crystal; symmetry; system; measured; functional; result
monoclinic MgZnO₂; Cm, no. 8; -; -; GLLB-SC; hole mass (harmonic mean over directions) 1.201 m_e
D022 VNi₃; -; P = 1.5 GPa; VNi3 (I4/mmm) at ambient pressure: volume 11.31 Å³/atom (diffraction); MACE-MPA-0 (machine-learned potential); volume 11.3 Å³/atom